At the optB88-vdW level, a N dopant on a C site (NC) in ordered Si1.5Ge0.5C [I-4m2] (1 in 10) shows a density of states N(E) averaged over approximately EF ± 0.4 eV of 0.206 states/eV per atom.
According to GGA-PBEsol, CdZnSiO4 [Imma] has a ΔHf of -1.84 eV atom⁻¹.
According to AM05, B substituting for Cu (site 3 of 3) in CuO [P63mc] (1 in 18) has a density of states N(E) averaged over approximately EF ± 0.4 eV of 1.017 states/eV per atom, a degree of spin polarisation around EF of -8.78 %, a total spin magnetic moment of the cell of 3.418 μ_B and a max. atomic spin moment ms of 0.242 μ_B.
According to PBE+D3(BJ), a nanosheet of niobium disulfide [P63/mmc] (2 layers) has a work function of 6.09 eV.
At the GGA-PBEsol level, a P dopant on a S site (PS) in a sheet of ZrSSe (1 in 12) shows a calculated largest Eg near the Fermi energy of 0.466 eV and a calculated HOMO-LUMO gap of 0.000 eV.
At the GGA-PBE level, a (110)-oriented chalcopyrite lithium gallium telluride surface [I-42d] (9.1 Å film) shows a calculated Eg (direct) of 1.927 eV. Experiment gives bulk LiGaTe2 (I-42d) a band gap of 2.41 eV.
At the GGA-PBEsol level, the (10-10) surface of hcp Al [P63/mmc] (14.8 Å film) shows a surface energy per unit area of 0.98 J m-2. When Al (fcc, Fm-3m) is measured, the mean surface energy is 1.169 J/m² (polycrystal, ultrasonic measurement).
At the WC level, a (100)-oriented ordered W0.5Mo0.5GeSi surface [C2/m] (8.0 Å film) shows a density of states N(E) averaged over approximately EF ± 0.2 eV of 0.642 states/eV per atom.
At the GGA-PBEsol level, ordered Al0.5Ga0.5BAs2 [P-42m] shows a K0 of 96 GPa.
At the HSE06@PBE level, ordered W0.25Mo0.75Te2 [Pmm2] shows a calculated largest Eg near the Fermi energy of 1.117 eV and a calculated HOMO-LUMO gap of 1.117 eV.
At the GGA-PBEsol level, a (11-20)-oriented Sn2CGe surface [R3m] (7.8 Å film) shows a conduction band minimum below the vacuum level of 4.14 eV.
At the GGA-PBE level, a neutral Mg-on-Pt antisite defect (MgPt) in PtMg2Li [R-3m] (under +2% of biaxial strain in the (111) plane, 32-atom cell, from the pure elements) shows a formation enthalpy of 2.70 eV.